Calculated properties

1. BiRuO4 in #33: r2SCAN net magnetic moment μ 0.00 μB/atom
2. In2Ge3Sb2 in #7: r2SCAN+rVV10 cell volume per atom 29.3 Å³ per atom
3. Be3Zn3P4 in #25: PBEsol crystallographic density D_x 3.71 g cm⁻³, energy relative to the most stable decomposition products 39 meV atom⁻¹
4. SrLaFeTcO6 in #123: r2SCAN+U maximum on-site magnetic moment 3.84 μ_B, saturation magnetization 0.00 T, energy advantage of parallel spin alignment over the best alternative arrangement -342 meV per magnetic atom
5. Hf3FeCo2N in #216: r2SCAN net magnetic moment μ 0.69 μB/atom
6. CoC4 in #164: r2SCAN+rVV10 cell volume per atom 7.8 Å³ per atom
7. SrLa2MnO6 in P21: r2SCAN+U cell volume per atom 14.7 Å³ per atom
8. MgZn2GaN3 in #160: r2SCAN cell volume per atom 11.1 Å³ per atom
9. Sb3Te5 in #12: r2SCAN+rVV10 crystallographic density D_x 6.31 g cm⁻³, energy relative to the most stable decomposition products 14 meV atom⁻¹, cohesive energy per atom 2.72 eV/atom, total density of states (TDOS) at E_F 0.00 per eV per atom
10. La2Cu3O6 in Cmm2: r2SCAN+U+rVV10 crystallographic density D_x 5.92 g cm⁻³, energy relative to the most stable decomposition products 303 meV atom⁻¹
11. NaCrTe2 in #227: r2SCAN+rVV10 maximum on-site magnetic moment 3.27 μ_B, saturation magnetization 0.34 T, energy advantage of parallel spin alignment over the best alternative arrangement 24 meV per magnetic atom [lab value: NaCrTe2 (P-3m1): saturation moment per atom 0.65 μB (single crystal, in a saturating field, 2 K, SQUID magnetometry)]
12. Fe3Si in #223, (110) surface: r2SCAN γ_surf 2.27 J/m2
13. NbVO4F2 in P21/c: r2SCAN ΔH_f -2.86 eV/atom
14. SmMoRuSi2 in #119, (001) surface: PBEsol γ_surf 1.70 J/m2
15. LaCu2MnFeTc3O12 in #1: r2SCAN+U+rVV10 (remark: the magnetic order is undecided) maximum on-site magnetic moment 4.11 μ_B, saturation magnetization 0.00 T, energy advantage of parallel spin alignment over the best alternative arrangement -164 meV per magnetic atom
16. VCu2Bi in #25, spin-unpolarized: r2SCAN+rVV10 cell volume per atom 16.6 Å³ per atom
17. Sr3TaO5 in #127: r2SCAN calculated VBM–CBM gap 0.00 eV
18. BaY2Mg2C3 in #139: r2SCAN maximum on-site magnetic moment 0.54 μ_B, saturation magnetization 0.00 T, absolute DOS spin polarization at E_F 0.00 %, energy advantage of parallel spin alignment over the best alternative arrangement -17 meV per magnetic atom
19. NiPtGeO5 in #2: r2SCAN+U maximum on-site magnetic moment 1.68 μ_B, saturation magnetization 0.00 T, energy advantage of parallel spin alignment over the best alternative arrangement -3 meV per magnetic atom
20. Pa3C4 in #220, (211) surface: r2SCAN γ_surf 0.79 J/m2
21. TiTaMn2 in #225: PBEsol crystallographic density D_x 10.59 g cm⁻³, energy relative to the most stable decomposition products -16 meV atom⁻¹, total density of states (TDOS) at E_F 0.85 per eV per atom
22. MnCoIr2 in #123: r2SCAN maximum on-site magnetic moment 3.42 μ_B, saturation magnetization 0.09 T, absolute DOS spin polarization at E_F 49 %
23. K3V2O6 in Cmmm: HSE06 net magnetic moment μ 0.00 μB/atom
24. Cs6BaCl8 in #225: r2SCAN G 6 GPa, Young's modulus (Y) 15 GPa
25. AlSn2Bi in Pmm2: r2SCAN+rVV10 calculated VBM–CBM gap 0.00 eV
26. MnF3 in #148: r2SCAN+U crystallographic density D_x 3.48 g cm⁻³, energy relative to the most stable decomposition products 17 meV atom⁻¹ [lab value: MnF3 (triclinic, distorted rhombohedral, P-1): density 3.66 g/cm³ (powder, X-ray diffraction)]
27. SbAsS3 in #62, (103) surface: r2SCAN+rVV10 γ_surf 0.24 J/m2
28. Mg3IrO5 in #2: r2SCAN maximum on-site magnetic moment 0.46 μ_B, saturation magnetization 0.00 T, energy advantage of parallel spin alignment over the best alternative arrangement -20 meV per magnetic atom
29. CoRuO3 in #161: r2SCAN+U net magnetic moment μ 0.20 μB/atom
30. MnFeF6 in #15, transition: Néel: r2SCAN+U fit to orders mean-field Néel temperature T_N from energy mapping 314 K, Curie-Weiss temperature from energy mapping -222 K
31. CsV2Se2 in #139: r2SCAN+rVV10 net magnetic moment μ 0.00 μB/atom
32. Y2Mn2O3S2 in #119: a test of r2SCAN's magnetic order (no splitting calculated) (remark: not an altermagnet) average altermagnetic spin splitting (HSE06) 0.000 eV